compound & symmetry & theory & remark & theoretical band gap [eV] & measured \\
\hline
rhombohedral MnCN2 & R-3m & HSE06 hybrid DFT & - & 3.33 & band gap 3.4 eV (powder, 295 K, N K-edge X-ray emission and absorption) \\
monoclinic GeSiP2H2 & Cm & r2SCAN meta-GGA & - & 2.46 & - \\
Ba2CaSb2 & I-42d & HSE06 hybrid DFT & - & 0.74 & - \\
tetragonal Mn2GaAlSi2 & P4mm & HSEsol & - & 1.55 & - \\
hexagonal WMoB8 & P-6m2 & HSE06 hybrid DFT & - & 0.00 & - \\
rhombohedral CsYO2 & R-3m & HSE06 hybrid DFT & - & 4.00 & - \\
orthorhombic RhVO4 & Pnc2 & r2SCAN+U & - & 0.27 & - \\
trigonal In2N & P-3m1 & HSE06 hybrid DFT & - & 0.00 & - \\
triclinic Ag3CuSi2Te6 & P1 & HSE06 hybrid DFT & - & 1.02 & - \\
cubic Ca6SnS8 & Fm-3m & HSE06 hybrid DFT & - & 2.23 & - \\
monoclinic Ca2CdBi2 & Pm & r2SCAN meta-GGA & without spin-orbit coupling & 0.08 & - \\
orthorhombic Si2(CN2)N2 & Aea2 & HSE06 hybrid DFT & - & 5.79 & - \\